revPBE run on PtSn4 [Ccce], +1% biaxial strain in the (001) plane finished: electronic DOS in a window of about ±0.2 eV centered on the Fermi energy = 0.394 states/eV per atom, energy relative to the unstrained structure = 1.436 meV atom⁻¹, mean in-plane stress σ∥ (positive = tensile) = 0.955 GPa
PBE+D3(BJ) run on 1T'-TaTe2, biaxially strained by +2.4% in the (001) plane finished: electronic DOS in a window of about ±0.2 eV centered on the Fermi energy = 0.407 states/eV per atom, energy relative to the unstrained structure = 9.935 meV atom⁻¹, mean in-plane stress σ∥ (positive = tensile) = 2.425 GPa
PBEsol run on Ni4ZnPb [P-6m2] (remark: doubtful) finished: electronic DOS in a window of about ±0.2 eV centered on the Fermi energy = 0.690 states/eV per atom
PBEsol run on Pb2FeNbO6 [P4/mmm], biaxially strained by -1.5% in the (100) plane finished: electronic DOS in a window of about ±0.2 eV centered on the Fermi energy = 0.335 states/eV per atom, spin polarization P close to the Fermi level = -50.51 %, maximum atom-resolved spin moment = 2.731 μB, energy relative to the unstrained structure = 5.888 meV atom⁻¹, mean in-plane stress σ∥ (positive = tensile) = -4.529 GPa [experimental value: unstrained PbFe0.5Nb0.5O3 (alloy, rhombohedral perovskite, R3): ordered moment 2.55 μB (polycrystal, for Fe, 4.2 K, neutron diffraction)]
r2SCAN run on PdAuPb4 [I422], biaxially strained by -2.4% in the (001) plane finished: electronic DOS in a window of about ±0.2 eV centered on the Fermi energy = 0.403 states/eV per atom, mean in-plane stress σ∥ (positive = tensile) = -1.670 GPa
PBEsol run on Pt2Sn3 [P63/mmc] finished: electronic DOS in a window of about ±0.2 eV centered on the Fermi energy = 0.326 states/eV per atom
PBEsol run on MgCuZn [Imma], +3% [100] uniaxial strain finished: electronic DOS in a window of about ±0.2 eV centered on the Fermi energy = 0.252 states/eV per atom, longitudinal stress in uniaxial tension (+) or compression (−) = 4.396 GPa
r2SCAN run on CsCl-type CoAl, using the CoFe cell parameters finished: electronic DOS in a window of about ±0.2 eV centered on the Fermi energy = 0.338 states/eV per atom, maximum atom-resolved spin moment = 0.083 μB
PBE run on TaTi3Si4 [Pmmm], biaxially strained by +0.8% in the (001) plane finished: electronic DOS in a window of about ±0.2 eV centered on the Fermi energy = 0.630 states/eV per atom, energy relative to the unstrained structure = 0.716 meV atom⁻¹, mean in-plane stress σ∥ (positive = tensile) = 1.257 GPa
revPBE run on NiAl2 [P-3m1] finished: electronic DOS in a window of about ±0.2 eV centered on the Fermi energy = 0.405 states/eV per atom, ⟨vF⟩ = 6.117 10⁵ m/s
WC run on TiTaSi4 [F222], at 12 gigapascals finished: electronic DOS in a window of about ±0.2 eV centered on the Fermi energy = 0.244 states/eV per atom
PBE run on hexagonal close-packed Ni finished: electronic DOS in a window of about ±0.2 eV centered on the Fermi energy = 2.075 states/eV per atom, ⟨vF⟩ = 2.069 10⁵ m/s, spin polarization P close to the Fermi level = -83.81 %, Hill shear modulus = 74.68 GPa, Hill Young's modulus EH = 198.6 GPa, maximum atom-resolved spin moment = 0.653 μB [experimental value: Ni (Fm-3m): shear modulus 76 GPa (electroformed), ordered moment 0.6 μB (for Ni, reduced to saturation at 0 K); Ni (fcc, Fm-3m): Young's modulus 210 GPa]
PBEsol run on hexagonal FeTe [P63/mmc], -0.5% [0001] uniaxial strain finished: electronic DOS in a window of about ±0.2 eV centered on the Fermi energy = 0.826 states/eV per atom, ⟨vF⟩ = 3.521 10⁵ m/s, spin polarization P close to the Fermi level = -8.77 %, maximum atom-resolved spin moment = 1.508 μB, energy relative to the unstrained structure = 0.240 meV atom⁻¹, longitudinal stress in uniaxial tension (+) or compression (−) = -0.934 GPa [experimental value: unstrained FeTe (P4/nmm): ordered moment 2 μB (for Fe)]
LDA (VWN) run on CaF2-type CoSi2, ε_biax = +1.5% in the (001) plane, all other strains zero finished: electronic DOS in a window of about ±0.2 eV centered on the Fermi energy = 0.366 states/eV per atom, ⟨vF⟩ = 7.154 10⁵ m/s
LDA run on TaNbCN [R3m] finished: electronic DOS in a window of about ±0.2 eV centered on the Fermi energy = 0.294 states/eV per atom, ⟨vF⟩ = 7.734 10⁵ m/s
PBEsol run on LaIrPb3 [I4mm] finished: electronic DOS in a window of about ±0.2 eV centered on the Fermi energy = 0.355 states/eV per atom, C11 = 105.1 GPa, C12 = 38.13 GPa, C13 = 54.56 GPa, C33 = 93.12 GPa, C44 = -10.39 GPa
PBEsol run on NiFe [R-3m] finished: electronic DOS in a window of about ±0.2 eV centered on the Fermi energy = 0.906 states/eV per atom, ⟨vF⟩ = 3.426 10⁵ m/s, spin polarization P close to the Fermi level = -57.81 %, maximum atom-resolved spin moment = 2.504 μB [experimental value: Fe0.5Ni0.5 (alloy, Fm-3m): ordered moment 2.6 μB (for Fe, neutron diffraction and magnetometry)]
PBEsol run on D023 Pd3Tl, biaxially strained by +1% in the (110) plane (remark: doubtful) finished: electronic DOS in a window of about ±0.2 eV centered on the Fermi energy = 0.369 states/eV per atom
PBE+D3(BJ) run on LiMg [P-6m2] finished: electronic DOS in a window of about ±0.2 eV centered on the Fermi energy = 0.436 states/eV per atom, ⟨vF⟩ = 9.021 10⁵ m/s
LDA run on ordered Mn3Al0.5Ga0.5C [Fm-3m], FM ordering finished: electronic DOS in a window of about ±0.2 eV centered on the Fermi energy = 0.957 states/eV per atom, spin polarization P close to the Fermi level = -32.40 %, maximum atom-resolved spin moment = 1.647 μB
PBE+U run on LiOs2CuO6 [R32] finished: electronic DOS in a window of about ±0.2 eV centered on the Fermi energy = 0.636 states/eV per atom
PBE+D3(BJ) run on ZrReS3Te [P3m1], biaxially strained by -1.2% in the (0001) plane finished: electronic DOS in a window of about ±0.2 eV centered on the Fermi energy = 0.939 states/eV per atom, energy relative to the unstrained structure = 3.537 meV atom⁻¹, mean in-plane stress σ∥ (positive = tensile) = -1.865 GPa
LDA run on GdRu2 [Fd-3m], +1.2% biaxial strain in the (001) plane finished: electronic DOS in a window of about ±0.2 eV centered on the Fermi energy = 1.054 states/eV per atom, spin polarization P close to the Fermi level = 17.75 %, maximum atom-resolved spin moment = 6.786 μB, energy relative to the unstrained structure = 1.457 meV atom⁻¹, mean in-plane stress σ∥ (positive = tensile) = 1.154 GPa
PBE run on Ta2Mo3C5 [P-6m2] finished: electronic DOS in a window of about ±0.2 eV centered on the Fermi energy = 0.419 states/eV per atom
PBEsol run on MnZn3 [Pm-3m] (remark: not the ground state) finished: electronic DOS in a window of about ±0.2 eV centered on the Fermi energy = 0.554 states/eV per atom, ⟨vF⟩ = 4.770 10⁵ m/s, spin polarization P close to the Fermi level = -15.94 %, maximum atom-resolved spin moment = 2.630 μB [experimental value: MnZn3 (α): ordered moment 2.5 μB (for Mn, neutron diffraction)]
r2SCAN run on ThSb2 [P4/nmm] finished: electronic DOS in a window of about ±0.2 eV centered on the Fermi energy = 0.362 states/eV per atom
PBEsol run on Pt2Au2CdGe [P-6m2], at 4.5 gigapascals finished: electronic DOS in a window of about ±0.2 eV centered on the Fermi energy = 0.395 states/eV per atom
PBEsol run on fluorite-type PtGa2 [Fm-3m] finished: electronic DOS in a window of about ±0.2 eV centered on the Fermi energy = 0.382 states/eV per atom, ⟨vF⟩ = 10.58 10⁵ m/s
PBE run on SiPt [I-4m2], using the SiSn cell parameters finished: electronic DOS in a window of about ±0.2 eV centered on the Fermi energy = 0.646 states/eV per atom, ⟨vF⟩ = 6.004 10⁵ m/s
LDA run on C15 HfV2 [Fd-3m], biaxially strained by +2% in the (001) plane finished: electronic DOS in a window of about ±0.2 eV centered on the Fermi energy = 2.020 states/eV per atom
r2SCAN run on Pd3Au2InSn2 [Pmm2] finished: electronic DOS in a window of about ±0.2 eV centered on the Fermi energy = 0.322 states/eV per atom
LDA run on In [Im-3m] finished: electronic DOS in a window of about ±0.2 eV centered on the Fermi energy = 0.442 states/eV per atom, ⟨vF⟩ = 15.58 10⁵ m/s, C11 = 45.13 GPa, C12 = 48.55 GPa, C44 = 10.53 GPa